Within PBEsol, In₄SbAs₃ in P-43m, #215 is found to have a ΔH_mix relative to InAs (F-43m) and InSb (F-43m) of 17.14 meV/atom.

The neutral zinc vacancy (next to 1 S and 3 Se) in Zn₂SSe in R3m, #160 (28-atom supercell, referenced to the pure elements) was studied in PET-OMat-S (machine-learned potential), where its defect formation enthalpy ΔH_f equals 3.27 eV.

A neutral sulfur-on-antimony antisite defect in NiSbS in P2₁3, #198 (24-atom supercell, referenced to the pure elements) was studied in PBEsol, where its defect formation enthalpy ΔH_f equals 0.58 eV.

Within PET-OMAD-S (machine-learned potential), LiScTe4 in P21/c is found to have a K_0 of 33 GPa.

In experiments on GaSe (phase not stated), the electron affinity is 3.35 eV. Within PBE+D4, a freestanding sheet of 2H β-GaSe (number of layers: 3) is found to have an electron affinity of 4.16 eV.

Within r²SCAN, AlIn3 in I4/mmm (remark: doubtful) is found to have a density of electronic states g(E) within roughly 0.4 eV on either side of the Fermi level of 0.406 states/eV per atom.

Within r²SCAN, K₂As₂SnS₆ in P-3, #147 (remark: doubtful: it includes the strain energy of another functional's geometry) is found to have a formation energy per atom of -0.74 eV atom⁻¹.

the (11-20) InGaPAs surface in P3m1, #156 (film 4.1 angstroms in thickness) was studied in PBEsol, where its surface energy γ equals 0.52 J m-2.

A sheet of Sb2SeTe2 in R3m (1 layer) was studied in LAK (remark: doubtful), where its electron affinity equals 3.89 eV.

Tl₃AsSe₂S in Cm, #8 was studied in PBE, where its formation energy per atom equals -0.30 eV atom⁻¹.

The neutral oxygen vacancy (site 4 of 5) in HfWO₅ in Pm, #6 (28-atom supercell, referenced to the pure elements) was studied in PBE, where its defect formation enthalpy ΔH_f equals 4.34 eV.

CsKAg₂O₂ in Immm, #71 was studied in mBJ, where its electron effective mass equals 0.61 mₑ.

Within r2SCAN+rVV10, InAg in P4/mmm is found to have a density of electronic states g(E) within roughly 0.4 eV on either side of the Fermi level of 0.329 states/eV per atom.

In experiments on Al (Fm-3m), the volume is 16.41 Å³/atom (diffraction). fcc Al was studied in MEAM (force field), where its cell volume per atom equals 16.5 Å3/atom.

A neutral molybdenum-on-sulfur antisite defect in WMoSSe₃ in Pmn2₁, #31 (24 atoms/cell) was studied in LDA, where its total magnetization of the cell equals 2 μ_B and its maximum local spin moment equals 1.404 μ_B.

Within PET-OMat-S (machine-learned potential), the (110) TiW₄ surface in C2/m, #12 (film 8.4 angstroms in thickness) is found to have a surface energy γ of 3.35 J m-2.